Compound  Symmetry  Case  Method  Remark  Highest Γ-point phonon frequency [1/cm]  expt.
monoclinic Ti2NbN3  C2/m  -  DFT-LDA  without LO-TO splitting  628  -
trigonal K2LiFeF6  P-3m1  -  PBE+U  without LO-TO splitting  616  -
GaAl2N3  Immm  -  DFT-LDA  without LO-TO splitting  662  -
MgSiO3  C2/m  +2.25% uniaxial strain along [010]  GGA-PBE  without LO-TO splitting  1000  unstrained MgSiO3 (R-3): highest zone-centre phonon = 802 cm⁻¹ (powder, 293 K, Raman spectroscopy)
Sc2InN3  P4/mmm  -  MACE-MPA-0 (machine-learned potential)  without LO-TO splitting  581  -
rhombohedral AgCrSe2  R3m  -  DFT-LDA  without LO-TO splitting  282  highest zone-centre phonon = 263.7 cm⁻¹ (single crystal, in the basal plane, 14 K, infrared reflectivity)
2H-CuGaO2  -  -  AM05  without LO-TO splitting  741  CuGaO2 (rhombohedral delafossite, R-3m): highest zone-centre phonon = 729 cm⁻¹ (Raman spectroscopy)
trigonal Al3AsBi2  P3m1  -  DFT-LDA  without LO-TO splitting  352  -
rhombohedral Al2NP  R3m  +1% uniaxial strain along [1-100]  GGA-PBEsol  without LO-TO splitting  639  -
rhombohedral ZnAl  R-3m  +3% biaxial strain in the (0001) plane, other dimensions held  GGA-PBE  without LO-TO splitting  247  -
orthorhombic HfNb3N4  Imm2  -  PET-OMat-S (machine-learned potential)  without LO-TO splitting  641  -
rhombohedral ordered Cs0.5Na0.5F  R-3m  -  SevenNet-0 (machine-learned potential)  without LO-TO splitting  249  -